First-principles data

When Ti5Ga4 [P6_3/mcm] is calculated with r²SCAN (remark: the magnetic order is undecided), the maximum on-site magnetic moment is 0.65 μ_B, the magnetic polarization J is 0.20 T, the absolute DOS spin polarization at E_F is 0.00 % and the energy by which FM order is favored over the best competing order is 1 meV per magnetic atom.
When CoNi [Fd-3m] is calculated with r²SCAN, the magnetic moment per atom is 1.26 μ_B/atom. Experiment gives CoNi (alloy, Fm-3m) a saturation moment per atom of 1.235 μB (magnetic induction).
We ran r²SCAN on ZnBeGe2N4 [Pc] and found that its G is 125.6 GPa and its Young's modulus is 310 GPa.
We ran r2SCAN+rVV10 on MgMnTe2 [P-4m2] and found that its atomic volume is 32.1 Å^3/atom.
We ran r²SCAN on Zr5ZnPb3(0001) [P6_3/mcm] and found that its surface energy is 1.50 J/m².
We ran r2SCAN+rVV10 on the (010) surface of ZrAsS [Immm] and found that its surface energy is 0.96 J/m².
When the (111) surface of NiSi2 [Fm-3m] (no spin) is calculated with r²SCAN, the surface energy is 1.14 J/m².
We ran AFQMC on cohesion (with the RPA's size correction) on In2SnTe [I-42d] and found that its E_coh (AFQMC) is 2.94 eV per atom and its correlation share of E_coh is 47.9 %.
We ran r²SCAN on Ag3Ni3TeO8 [C2/m] and found that its B_0 is 116 GPa.
We ran r²SCAN on SnB4O7 [Pmn21] and found that its G is 126 GPa and its Young's modulus is 293 GPa.
We ran r²SCAN on Zr2NiP(111) [P2_1/m] (spin-paired calculation) and found that its WF is 3.79 eV.
When NaHfSe2 [P-3m1] is calculated with r²SCAN, the calculated energy band gap is 0.00 eV.